At the SCAN+rVV10 level, 8H-carborundum shows a volume of 10 Å³ per atom. In experiments on it, the volume is 10.34 Å³/atom (8-layer polytype, diffraction).

At the r²SCAN level, tetragonal CuAgFrPo$_{2}$ [I$\bar{4}$m2, no. 119] shows a density of states within about 0.2 eV of the Fermi level of 0.434 states/eV per atom.

At the GGA-PBEsol level, NaCaYF6 [P3] shows a volume of 12 Å³ per atom.

According to r2SCAN+D3(BJ), trigonal TaSnTiSe$_{6}$ [P3m1, no. 156] (ε$_{biax}$ = +2% in the (10$\bar{1}$0) plane, all other strains zero) has a lowest optical phonon at the zone centre (negative if imaginary) of 15.85 cm⁻¹.

At the MACE-MPA-0 (machine-learned potential) level, orthorhombic Pd$_{2}$La$_{2}$Ge [Immm, no. 71] shows a volume of 23 Å³ per atom.

According to GGA-PBEsol, tetragonal Ni$_{5}$Co [P4/mmm, no. 123] ([110] axis strained by +1.6%, remaining dimensions unchanged) has a density of states within about 0.2 eV of the Fermi level of 1.401 states/eV per atom, a spin polarisation near the Fermi level of -75.99 %, a largest spin moment on one atom of 1.727 μB, an energy relative to the unstrained cell of 2.727 meV/atom and a uniaxial stress, positive in tension of 5.005 GPa.

At the MACE-MPA-0 (machine-learned potential) level, monoclinic CaAg$_{2}$Cl$_{4}$ [C2/m, no. 12] shows a lowest optical phonon at the zone centre (negative if imaginary) of 33.12 cm⁻¹.

At the r²SCAN level, tetragonal Pb$_{2}$OSe [I$\bar{4}$2d, no. 122] shows a density of 7.247 g/cm³, a mean distance to the nearest neighbour of 2.561 Å, a lattice constant a of 6.291 Å, a lattice constant c of 11.80 Å and a mean distance from the Pb site to its 2 nearest neighbours of 2.428 Å.

At the GGA-PBEsol level, cubic FeLu$_{3}$Sb [Pm$\bar{3}$m, no. 221] shows a density of states within about 0.2 eV of the Fermi level of 0.998 states/eV per atom, a shear modulus (Hill average) of 28.44 GPa, a Young's modulus (Hill average) of 74.38 GPa, a Poisson's ratio (Hill average) of 0.308, a longitudinal speed of sound in a polycrystal of 3.237 km/s and a transverse speed of sound in a polycrystal of 1.706 km/s.

At the GGA-PBEsol level, tetragonal GaNiSrGe$_{2}$ [I4mm, no. 107] (remark: without LO-TO splitting) shows a top optical phonon of 245 cm⁻¹.

At the HSE level, orthorhombic CdAg$_{2}$SiS$_{2}$Se$_{2}$ [Fmm2, no. 42] shows an energy of formation of -0.5 eV per atom.

According to r2SCAN+SOC, orthorhombic RhMo$_{3}$ [Immm, no. 71] has a density of states within about 0.2 eV of the Fermi level of 0.953 states/eV per atom and a mean Fermi velocity of 3.657 10⁵ m/s.

At the HISS level, Ag8BC3 [Pm-3m] (remark: doubtful: it includes the strain energy of another functional's geometry) shows an energy of mixing from Ag2B and Ag2C in the Fm-3m structure of -5.970 meV/atom.

At the vdW-DF level, tetragonal Li$_{2}$Cs$_{2}$SeTe [P4mm, no. 99] shows a volume of 34 Å³ per atom.

At the r²SCAN level, Sr3Ag2Sn2P4 [P-3m1] shows a lowest optical phonon at the zone centre (negative if imaginary) of -29.39 cm⁻¹.

According to r²SCAN, tetragonal Ni$_{2}$Zr$_{2}$Ca [I4/mmm, no. 139] (remark: without LO-TO splitting) has a top optical phonon of 260 cm⁻¹.

At the HISS+SOC level, rhombohedral GaAl$_{6}$Sb$_{3}$As$_{4}$ [R3m, no. 160] shows a calculated band gap of 0.8 eV.

According to GGA-PBEsol, hexagonal Hf$_{2}$SiC [P6$_{3}$/mmc, no. 194] has an elastic constant C33 of 310.1 GPa, an elastic constant C44 of 136.6 GPa, a Poisson's ratio (Hill average) of 0.232, a longitudinal speed of sound in a polycrystal of 5.459 km/s, a transverse speed of sound in a polycrystal of 3.226 km/s and an elastic Debye temperature of 430.1 K.

At the PET-OMat-S (machine-learned potential) level, Y4Ga3Si [Cm] shows an energy of formation of -0.7 eV per atom.

At the HSE level, rhombohedral gold (Au) [R$\bar{3}$m, no. 166] shows a calculated band gap of 0.0 eV. Experiment gives Au (phase not stated) a band gap of 0 eV (a metal, no gap).

At the GGA-PBEsol level, tetragonal IrTa$_{2}$ [I4/mmm, no. 139] shows a resistivity times mean free path, ρλ (in the basal plane) of 6.660 10⁻¹⁶ Ω m² and a resistivity times mean free path, ρλ (along c) of 8.322 10⁻¹⁶ Ω m².

According to HISS+SOC, CaLaZn [Cm] has a density of states within about 0.4 eV of the Fermi level of 0.815 states/eV per atom.

At the MACE-MPA-0 (machine-learned potential) level, tetragonal ZnRh$_{4}$La$_{2}$Ge$_{3}$ [P$\bar{4}$m2, no. 115] shows a lowest optical phonon at the zone centre (negative if imaginary) of 57.04 cm⁻¹.

At the MS2 level, Sn2SiGe3 [P3m1] shows a density of states within about 0.2 eV of the Fermi level of 0.030 states/eV per atom.